DFT results

Q: What does LDA give for a neutral Ge-on-Ni antisite (next to 2 Ni, 2 Pd and 6 Si) in PdNi7Ge2Si6 (Pm) (32-atom cell, from the pure elements) (remark: doubtful: it includes the strain energy of another functional's geometry)?
A: The ΔEf is 2.8 eV.

Task: estimate the PET-OMat-S (machine-learned potential) result for SrCa2N2 (P-3m1).
Answer: elastic stiffness c44 44.93 GPa, Poisson's ratio from the Hill-averaged bulk and shear moduli 0.302, longitudinal sound velocity vl (polycrystalline) 5.393 km s⁻¹, transverse wave speed cT in a polycrystalline solid 2.873 km s⁻¹ and ΘD (elastic) 358.3 K

Q: What does HSE06 give for RhPt₃(100) surface (I4/mmm) (5.8 Å film) (remark: doubtful)?
A: The near-Fermi-level density of states (DOS, window half-width ≈ 0.2 eV) is 1.047 states/eV per atom.

Q: What does r2SCAN give for ZrAu₂Al(10-10) surface (P6₃/mmc) (11.5 Å film)?
A: The surface formation energy is 1.8 J/m².

Q: What does r2SCAN+D3(BJ)-ATM give for the neutral antimony vacancy (next to 3 Al and 1 Ga) in Ga₂AlSb₃ (P6₃mc) (36-atom cell) (remark: doubtful)?
A: The total spin magnetic moment of the cell is 1 μB.

Task: estimate the r2SCAN result for Cl substituting for Se (next to 2 Ga and 2 In) in In3Ga3Se8 (R-3m) (1 in 16).
Answer: lattice constant a 8.045 Å, c lattice constant 18.95 Å, mean dopant-site bond length (CN = 4) 2.882 Å and volume change per atom 1.176 %

Q: What does r2SCAN give for La₃Mn₂N₅(100) surface (Immm) (7.2 Å film) (remark: not the ground state; doubtful)?
A: The work function φ is 2.7 eV.

Q: What does HSE06 give for Sn substituting for In (next to 2 P and 2 Sb) in In2Ga8P5Sb5 (Cm) (1 in 4)?
A: The calculated highest occupied to lowest unoccupied eigenvalue gap is 0.000 eV.

Task: estimate the r2SCAN result for LaPt5Sb (P-1).
Answer: lattice constant a 5.405 Å, unit-cell parameter b 5.405 Å and c lattice constant 10.88 Å

Q: What does PBEsol give for La₃In₂Ga₂(010) surface (C2/m) (8.3 Å film)?
A: The calculated band gap Eg is 0.0 eV.

Q: What does LDA give for Mg₂LaSnGe(100) surface (I4mm) (8.8 Å film)?
A: The work function φ is 3.8 eV.

Task: estimate the PBEsol result for a neutral hydrogen interstitial in YbSi₃ (I4/mmm) (64-atom cell).
Answer: near-Fermi-level density of states (DOS, window half-width ≈ 0.4 eV) 0.711 states/eV per atom

Q: What does r2SCAN+SOC give for a substitutional aluminum impurity at the germanium site in MgYGe (I4/mmm) (1 in 10)?
A: The near-Fermi-level density of states (DOS, window half-width ≈ 0.4 eV) is 0.356 states/eV per atom.

Task: estimate the PBEsol result for a (100)-oriented film of WCo₃ (about 8 Å thick ({0001} on the underlying hexagonal axes)).
Answer: near-Fermi-level density of states (DOS, window half-width ≈ 0.2 eV) 1.058 states/eV per atom, spin polarisation near the Fermi level -44.59 % and max. atomic spin moment ms 0.925 μB

Q: What does LDA give for the neutral antimony vacancy in LiBaSb (P6₃/mmc) (24-atom cell, from the pure elements) (remark: doubtful: it includes the strain energy of another functional's geometry)?
A: The ΔEf is 3.7 eV.

Task: estimate the HISS+SOC result for SnS(001) surface (P4/nmm) (11.5 Å film) (remark: doubtful: it includes the strain energy of another functional's geometry).
Answer: surface formation energy -0.2 J/m²

Task: estimate the r2SCAN result for K4CdP2 (R-3m).
Answer: theoretical density 2.175 g/cm^3, average nearest-neighbor distance ⟨dNN⟩ 2.915 Å, lattice constant a 5.682 Å, c lattice constant 27.10 Å and mean separation ⟨d⟩ between potassium and its 9 closest neighbors 3.609 Å
Experimentally, it has a = 5.681 Å (single crystal, single-crystal X-ray diffraction).

Task: estimate the HSE06 result for CoRu₅Ni₆Cu₃ (P31m).
Answer: calculated band gap Eg 0.0 eV

Task: estimate the PBEsol result for a neutral As-on-Al antisite (site 4 of 7) in Al7P6As (R3m) (56-atom cell, from the pure elements).
Answer: ΔEf 2.5 eV

Task: estimate the PBEsol result for a substitutional copper impurity at the ruthenium site in RuNi₇ (Fm-3m) (1 in 4).
Answer: substitution energy E_sub -0.8 eV

Task: estimate the r2SCAN+rVV10 result for Rb₂NaCrF₆(110) surface (Fm-3m) (11.9 Å film).
Answer: total magnetic moment per atom 0.3 Bohr magnetons per atom

Task: estimate the PET-OMat-S (machine-learned potential) result for InGa₅P₂As₄ (Pm).
Answer: ΔEf -0.3 eV atom⁻¹

Q: What does r2SCAN+rVV10 give for Ti substituting for V in rutile VO2 (P42/mnm) (1 in 8)?
A: The substitution energy E_sub is -1.9 eV.

Task: estimate the PBEsol result for ZrIrSi (Pnma).
Answer: volume per atom 16 Å³/atom

Task: estimate the rev-vdW-DF2 result for Y₂PoTe (P4/mmm).
Answer: near-Fermi-level density of states (DOS, window half-width ≈ 0.4 eV) 0.591 states/eV per atom and mixing energy relative to YPo and YTe in the Fm-3m structure 9.949 meV atom⁻¹

Task: estimate the HSE06 result for TlSe-type InGaTe₂ (I4/mcm).
Answer: calculated band gap Eg 0.2 eV

Q: What does r2SCAN give for the (101) surface of PdTl2 (I4/mcm) (10.9 Å film) (remark: doubtful)?
A: The near-Fermi-level density of states (DOS, window half-width ≈ 0.2 eV) is 0.488 states/eV per atom.

Task: estimate the HSE06 result for Sc₃GaO (Cmcm).
Answer: ΔEf -1.6 eV atom⁻¹

Q: What does HSE06 give for the (100) surface of ZrCuGa (Pnma) (9.7 Å film)?
A: The near-Fermi-level density of states (DOS, window half-width ≈ 0.2 eV) is 0.635 states/eV per atom.

Task: estimate the PET-OMAD-S (machine-learned potential) result for CaSc₄Zn₅(110) surface (P4/mmm) (9.5 Å film).
Answer: surface formation energy 1.1 J/m²

Q: What does r2SCAN give for the neutral palladium vacancy in PdTe (R3m) (30-atom cell)?
A: The mean radial displacement of the defect's first coordination shell (positive outward) is -0.007 Å and the maximum change in position of a host atom is 0.108 Å.

Q: What does MACE-MPA-0 (machine-learned potential) give for LaY3Au2 (P4/mmm)?
A: The volume per atom is 27 Å³/atom.